Simulation summary

Task: estimate the PBE+D3 result for an isolated sheet of Janus SnSSe (layer count 2) (remark: doubtful).
Answer: ionization potential 5.9 eV

Task: estimate the PBEsol result for YLuAl2O6 (R32).
Answer: mean atomic volume 10 Å^3/atom

Q: What does r2SCAN give for Au2Na5KO2 (I4/mmm, No. 139) (remark: doubtful: it includes the strain energy of another functional's geometry)?
A: The ΔHf is -0.9 eV/atom.

Q: What does PBE give for the (100) surface of MnVO4 (Pmn21) (5.7 Å film)?
A: The avg. NN distance rNN is 1.736 angstrom, the film thickness (nucleus to nucleus) is 6.196 angstrom and the min. internuclear distance is 1.595 angstrom.

Task: estimate the PET-OMAD-S (machine-learned potential) result for Pt2GeSi (Pmn21, No. 31) (remark: without LO-TO splitting).
Answer: highest Γ-point phonon frequency 392 cm-1

Q: What does MACE-MPA-0 (machine-learned potential) give for the (001) surface of orthorhombic CoTe2 (Pnnm) (7.8 Å film)?
A: The specific surface energy is 0.6 J/m^2.

Q: What does LDA give for a (001) film of Mo (about 11 Å thick)?
A: The density of states within about 0.2 eV of the Fermi energy is 0.957 states/eV per atom.

Task: estimate the r2SCAN+D3(BJ) result for NbMoS4 (Cm).
Answer: unit cell dimension a 12.16 angstrom, b-axis lattice constant 3.262 angstrom, lattice constant c 5.656 angstrom and cell angle beta (conventional cell) 98.95 °

Q: What does HSE06@PBE give for the (100) surface of SnCO4 (I-4, No. 82) (4.8 Å thick)?
A: The calculated electronic band gap is 3.7 eV.

Q: What does PBE give for a neutral C-on-Si antisite (site 3 of 3) in V2Si3C5 (P3m1) (40-atom cell)?
A: The mean outward NN displacement Δr around the defect is -0.197 angstrom and the max. displacement of host atoms is 0.230 angstrom.

Q: What does PBE give for SnPbCaSrO6 (Cm, No. 8)?
A: The avg. distance from Sr to its 5 NNs is 2.563 angstrom and the avg. distance from Ca to its 5 NNs is 2.418 angstrom.

Task: estimate the PBE result for a neutral missing Si atom (VSi) in rutile-type silica (24 atoms/cell) (remark: doubtful: the moment doesn't fit the electron count, so bands are partly filled on this k-mesh).
Answer: calculated widest gap in the density of states around EF 5.668 eV and calculated energy gap between occupied and unoccupied states 0.000 eV
Measurements on undoped SiO2 (P42/mnm) find an optical gap of 8.75 eV (single crystal, 290 K, optical absorption threshold).

Q: What does LDA give for GaBP2 (R3m)?
A: The unit cell dimension a is 3.488 angstrom and the lattice constant c is 17.47 angstrom.

Task: estimate the LDA result for a Cl dopant on a Br site (Cl(Br)) in VPBr (P63mc, No. 186) (1 of 8 replaced) (remark: doubtful).
Answer: density of states within about 0.4 eV of the Fermi energy 0.711 states/eV per atom and spin polarisation near the Fermi level -1.57 %

Q: What does PBE+D3(BJ) give for Bi substituting for Sn (site 3 of 4) in Sn4S3Se5 (Cm) (25% Bi)?
A: The unit cell dimension a is 24.62 angstrom, the b-axis lattice constant is 3.791 angstrom, the lattice constant c is 6.656 angstrom, the mean dopant-site bond length (CN = 6) is 2.837 angstrom and the volumetric strain based on volume per atom is 1.869 %.

Task: estimate the PBE result for the (10-11) surface of R8 silicon (15.1 Å slab, dangling bonds saturated with H).
Answer: surface energy referenced to the bulk and molecular H2 0.111 J/m^2

Q: What does r2SCAN give for a neutral missing Ti atom (VTi) (site 1 of 3) in Al2Ti5C3 MAX phase (40 atoms/cell)?
A: The density of states within about 0.4 eV of the Fermi energy is 0.360 states/eV per atom.

Task: estimate the PBE result for WC-type niobium nitride (P-6m2, No. 187).
Answer: density of states within about 0.2 eV of the Fermi energy 0.113 states/eV per atom

Task: estimate the PBEsol+D3(BJ) result for thortveitite-type indium disilicate.
Answer: mean atomic volume 12 Å^3/atom
Measurements on it find a volume of 11.89 Å³/atom (300 K, diffraction).

Q: What does rev-vdW-DF2 give for a Cl dopant on a Te site (ClTe) (6-fold site) in tellurantimony (antimony telluride) (1 of 21 replaced) (remark: doubtful)?
A: The ΔE_sub is -1.0 eV.

Q: What does rev-vdW-DF2 give for the (010) surface of NbTiSi2 (Immm, No. 71) (4.5 Å thick)?
A: The density of states within about 0.2 eV of the Fermi energy is 0.587 states/eV per atom.

Q: What does PBE give for neutral interstitial Li (Li(i)) in beta-silicon nitride (28 atoms/cell) (remark: doubtful)?
A: The total magnetic moment per cell is 0.003 Bohr magnetons and the largest atomic spin magnetic moment is 0.000 Bohr magnetons.

Task: estimate the PBEsol result for a neutral Yb-on-Tl antisite (YbTl) in TlYbSSe (R3m, No. 160) (28 atoms/cell).
Answer: density of states within about 0.4 eV of the Fermi energy 1.316 states/eV per atom

Task: estimate the LDA result for the (001) surface of titanium dioxide-II (Pbcn, No. 60) (4.9 Å thick).
Answer: specific surface energy 1.4 J/m^2
In experiments on TiO2 (rutile, P42/mnm), the mean surface energy is 2.2 J/m² (surface enthalpy).

Q: What does LDA give for the (110) surface of NiCoFe2 (P4/mmm, No. 123) (8.1 Å thick)?
A: The largest atomic spin magnetic moment is 2.807 Bohr magnetons.

Task: estimate the LDA result for neutral interstitial H (H(i)) in Cu2SrS2 (I4/mmm, No. 139) (45-site supercell, all Δμ = 0 relative to the elemental phases) (remark: doubtful: it includes the strain energy of another functional's geometry).
Answer: ΔEf 1.4 eV

Task: estimate the HSE06@PBE result for an isolated sheet of α-germanium monosulfide (layer count 2).
Answer: calculated electronic band gap 2.0 eV
In the lab, GeS (Pnma) shows a band gap of 1.6 eV (nanostructure, 60 layers, absorption edge).

Q: What does GLLB-SC give for the (001) surface of orthorhombic indium monosulfide (7.9 Å thick)?
A: The calculated smallest valence-to-conduction band gap at the same k-point is 2.413 eV.
As measured, bulk InS (Pnnm) has a smallest direct gap of 2.45 eV (single crystal, 290 K, electroreflectance).

Task: estimate the PBEsol result for RuHf (Cmmm, No. 65) (-2% biaxial strain in the (110) plane).
Answer: density of states within about 0.4 eV of the Fermi energy 0.250 states/eV per atom

Task: estimate the PBEsol result for a neutral Au-on-Sn antisite (AuSn) (next to 3 Au and 3 Cu) in Sn2CuAu (P-6m2, No. 187) (32 atoms/cell).
Answer: mean outward NN displacement Δr around the defect -0.017 angstrom and max. displacement of host atoms 0.068 angstrom

Q: What does PBEsol give for a (11-20) film of AgAl3 (about 10 Å thick, with Hg for the outermost Ag)?
A: The calculated electronic band gap is 0.0 eV.

Task: estimate the LDA result for Ga substituting for W in NbWSe4 (P-6m2) (1 in 4).
Answer: density of states within about 0.4 eV of the Fermi energy 0.647 states/eV per atom